Computed values

Formula, Symmetry, System, Functional, Remark, Result, experimental value
Ge2 Ni6 Si1, P6̄, -, r²SCAN, -, average DOS within approximately ±0.2 eV of the Fermi level 0.380 states/eV per atom, -
Sn2CGe, R3m, -0.5% biaxial strain in the (10-10) plane, SevenNet-0 (machine-learned potential), -, strain energy Es 0.285 meV per atom; average in-plane stress (tensile positive) -0.414 GPa, -
Ge4 Si1 Sn3, P3m1, "ε_biax = -3.6% in the (112̄0) plane, all other strains zero", PBE0, "doubtful: the step to a band edge, which was taken from another method's bands, may not hold here", calculated direct band gap 0.784 eV, -
LiC, Immm, -2.4% biaxial strain in the (001) plane, PBEsol, -, strain energy Es 5.864 meV per atom; average in-plane stress (tensile positive) -3.312 GPa, -
titanium dioxide (TiO₂), P3₁21, -, MACE-MPA-0+D3(BJ) (machine-learned potential), -, elastic tensor component C44 12.78 GPa; Voigt-Reuss-Hill Poisson ratio ν_VRH 0.175; longitudinal wave speed cL in a polycrystal 3.468 km/s; vt (polycrystal) 2.176 km/s; θD^el 268.9 K, "TiO2 (phase not stated): transverse speed of sound 5.13 km/s (298 K), Debye temperature 760 K (calorimetric, low-temperature limit); TiO2 (rutile, P42/mnm): Poisson's ratio 0.29 (isotropic polycrystalline average), longitudinal speed of sound 9.253 km/s (single crystal, 298 K, Hill average from single-crystal constants, ultrasonic pulse)"
Co1 Cs1 F7 Ti1, Cmcm, -, PBE+U, -, cell parameter a 6.318 angstrom; cell parameter along the b axis 12.46 angstrom; length of lattice vector c 8.081 angstrom, -
Al3 Cr2 Si1, Fd3̄m, -, PBE, -, net magnetization 0.56 μB/atom, -
Hf1 N1 Zr1, Cmmm, -2% axial strain in the [010] direction, vdW-DF-cx, -, average DOS within approximately ±0.2 eV of the Fermi level 0.465 states/eV per atom; strain energy Es 6.303 meV per atom; uniaxial stress σ (positive in tension) -6.577 GPa, -
indium(III) sulfide (In₂S₃), -, ultrathin sheet, SCAN, -, ionisation energy 7.24 eV, -
Co1 Ir1, R3̄m, -, MACE-MPA-0 (machine-learned potential), not the ground state, E_f 0.05 eV atom⁻¹, -
MgZnO2, C2/c, -, r²SCAN, -, atomic volume 9.5 Å³/atom, -
Co, Fd-3m, -, LDA, doubtful, vt (polycrystal) 3.059 km/s; θD^el 466.3 K, "Co (P63/mmc): Debye temperature 445 K (low-temperature value); Co (fcc + hcp): transverse speed of sound 2.98 km/s (polycrystal, cast, mixed 33% fcc and 67% hcp)"
B2 C1 Li2 Y1, I4/mmm, -, PET-OMat-S (machine-learned potential), -, G_VRH 38.13 GPa; Hill-averaged Young's modulus 98.77 GPa; elastic tensor component C11 139.0 GPa; elastic tensor component C12 113.6 GPa; elastic tensor component C13 12.04 GPa; elastic tensor component C33 177.0 GPa, -
B1 Ga1 P1 Sb1, Pmm2, -, rSCAN, -, average DOS within approximately ±0.2 eV of the Fermi level 0.361 states/eV per atom; average Fermi velocity 7.202 10⁵ m/s, -
Mo1 Ta1 Te4, -, ultrathin sheet, rev-vdW-DF2, -, E_vac − EF 4.96 eV, -
As2 Pb1 S2 Te2, R3̄m, -, rVV10, -, compression modulus 40 GPa, -
RuSi2, Fm-3m, on the lattice of CoSi2, WC, -, average DOS within approximately ±0.2 eV of the Fermi level 0.578 states/eV per atom; average Fermi velocity 6.648 10⁵ m/s, -
rock-salt GaN, Fm-3m, -, PBE, -, atomic volume 9.9 Å³/atom, GaN (P63mc): volume 11.52 Å³/atom (diffraction)
Pb1 Si3, Fmm2, -, PBE, doubtful, average DOS within approximately ±0.2 eV of the Fermi level 0.075 states/eV per atom, -
Al4 Ge3 Si1 Y4, Amm2, (001) plane strained biaxially by +1%, LDA, -, atomic volume 19.3 Å³/atom, -
Ga8Te3Se3S2, Cm, -, SevenNet-0+D3(BJ) (machine-learned potential), -, G_VRH 12.52 GPa; Hill-averaged Young's modulus 32.48 GPa; Voigt-Reuss-Hill Poisson ratio ν_VRH 0.297, -
Cd1 Ge1 O6 Ti2, R3, -, PBE, -, G_VRH 30.83 GPa; Hill-averaged Young's modulus 84.44 GPa; elastic tensor component C11 214.4 GPa; elastic tensor component C12 108.0 GPa; elastic tensor component C13 73.91 GPa, -
Al2 Co9 Ge1, P3̄m1, -, SevenNet-l3i5 (machine-learned potential), -, lowest q = 0 optical phonon frequency ν_opt (minus sign if imaginary) 80.67 cm^-1, -
C5 Ge3, P4̄3m, -, PBEsol, -, compression modulus 221 GPa, -
O4 Ru1 Ti1, P2₁/c, (010) plane strained biaxially by +2%, PBE, -, average DOS within approximately ±0.4 eV of the Fermi level 0.656 states/eV per atom; spin polarisation of the electronic states near the Fermi level -17.15 %; largest single-site spin moment (m_max) 0.302 μ_B; strain energy Es 9.227 meV per atom; average in-plane stress (tensile positive) 7.370 GPa, -
Ba2 F1 N1, P3̄m1, "ε_biax = +4.5% in the (0001) plane, all other strains zero", HSE06@PBE, -, calculated direct band gap 2.604 eV, -
MgMnOS, Cm, +1.2% uniaxial strain along [100], PBE, -, longest Mn bond length in the first coordination shell 2.417 angstrom; mean transverse strain ε_trans -0.276 %, -
B2 Ge1 O6 Pb1, R3̄, -, LDA, -, calculated bandgap energy 3.60 eV, -
Bi3 Th5, P6₃/mcm, -, r²SCAN, -, average DOS within approximately ±0.4 eV of the Fermi level 1.120 states/eV per atom, -
1T-platinum diselenide, P3̄m1, +1% axial strain in the [0001] direction, rev-vdW-DF2, without LO-TO splitting, highest Γ-point phonon frequency 221 cm^-1, -
B2 RuHf, Pm-3m, -, LDA, -, calculated bandgap energy 0.00 eV, -
Fe1 O3 Sb1, R3m, -, LAK, -, net magnetization 1.00 μB/atom, -